crystal, symmetry, case, theory, remark, result, measured
InCs3O3, P21/c, -, hybrid DFT (HSE06), -, computed lowest direct bandgap 3.77 eV; bandgap calculated with spin–orbit coupling (SOC) 3.76 eV, -
Ru4CeB4, I41/acd, 99Ru Mössbauer effect, DFT (r2SCAN), -, isomer shift (IS) at the Ru site relative to Ru metal -0.22 mm/s; electric quadrupole interaction parameter eQV_zz for ruthenium -0.39 mm/s; Vzz(Ru) -5.05 ×10²¹ V/m²; asymmetry parameter of the electric field gradient at Ru 0.84, -
AgPd3Mg2, P4/mmm, -, DFT (r2SCAN), -, Vzz(Mg) -0.10 ×10²¹ V/m²; asymmetry parameter of the electric field gradient at Mg 0.00; magnitude of the Mg quadrupole coupling constant 0.467 MHz; max. NQR freq. (Mg) 0.140 MHz; Vzz(Ag) -1.16 ×10²¹ V/m²; asymmetry parameter of the electric field gradient at Ag 0.00, -
Fe6CN, R-3, -, DFT (r2SCAN), -, Fe 3d PDOS at EF (states/eV/Fe atom) 0.73; C 2p PDOS at EF (states/eV/C atom) 0.23; N 2p PDOS at EF (states/eV/N atom) 0.28, -
FeMg2SbO6, P21/m, -, r²SCAN+U, -, 44 component of the elastic stiffness tensor in Voigt notation 80.8 GPa; 55 component of the elastic stiffness tensor in Voigt notation 80.5 GPa; 66 component of the elastic stiffness tensor in Voigt notation 85.8 GPa; 15 component of the elastic stiffness tensor in Voigt notation 5.0 GPa; 25 component of the elastic stiffness tensor in Voigt notation -2.1 GPa; 35 component of the elastic stiffness tensor in Voigt notation 2.7 GPa, -
ordered Sr0.5Ca0.5Au2, Immm, -, DFT (r2SCAN), -, "gold 5d occupation number per atom 9.8; gold 5d band centre (filled states only, Fermi level at zero) -4.45 eV", -
Sc8C3S4F, R-3m, -, DFT (r2SCAN), -, "scandium 3d occupation number per atom 1.7; scandium 3d band centre (filled states only, Fermi level at zero) -3.18 eV; carbon 2p occupation number per atom 3.5; carbon 2p band centre (filled states only, Fermi level at zero) -2.61 eV; sulfur 3p occupation number per atom 4.8; sulfur 3p band centre (filled states only, Fermi level at zero) -5.03 eV", -
Sr2MnMoO6, P1, -, r²SCAN+U, -, volume 12.4 A^3/atom, Sr2MnMoO6 (P21/c): volume = 12.81 Å³/atom (diffraction)
Au4GeP10, R3m, -, DFT (r2SCAN), -, DOS at the Fermi level (SOC included) 0.10 per eV per atom, -
V2Pt3S8, Pbam, -, DFT (r2SCAN), -, average electron effective mass 0.81 m_0, -
Ti7Cl16, P21/c, -, r²SCAN+U, -, formation enthalpy -1.87 eV/atom, -
TaHf5Si4, P4/m, -, DFT (r2SCAN), "metallic, and in good metals electrons carry most of the heat", B/G ratio 1.44; longitudinal speed of sound 5.26 km s⁻¹; transverse sound velocity 3.16 km s⁻¹; average sound speed v_avg 3.50 km s⁻¹; Debye temperature (ΘD) 401 K; κ_min 0.96 W/m·K, -